How well do first-principles methods describe CsC3ON3 (P21/c)?

### Volume
| source | value | notes |
|---|---|---|
| measured | 18.08 Å³/atom | 296 K, diffraction |
| r2SCAN meta-GGA | 17.85 Å³/atom | calculated |